DFT results

crystal  symmetry  case  method  remark  orientation-averaged phonon thermal conductivity at 300 K [W/(m·K)]  κph(300 K) perpendicular to the c axis [W/(m·K)]  lattice thermal conductivity κL along c at 300 K [W/(m·K)]  mean κ_lat of the monoisotopic crystal at T = 300 K [W/(m·K)]  lab value
rhombohedral BaTiO3  R3m  at 7.5 GPa  GGA-PBEsol  doubtful  6.516  6.435  6.678  6.543  BaTiO3 (P4mm) at ambient pressure: thermal conductivity = 6.2 W/(m K) (300 K), thermal conductivity = 4.2 W/(m K) (single crystal, in the basal plane, 295 K, scanning thermal microscopy), thermal conductivity = 2.6 W/(m K) (single crystal, along c, 295 K, frequency-domain thermoreflectance)
MgCdHgS3  #156  -  PET-OMAD-S (machine-learned potential)  doubtful  2.765  3.586  1.122  2.816  -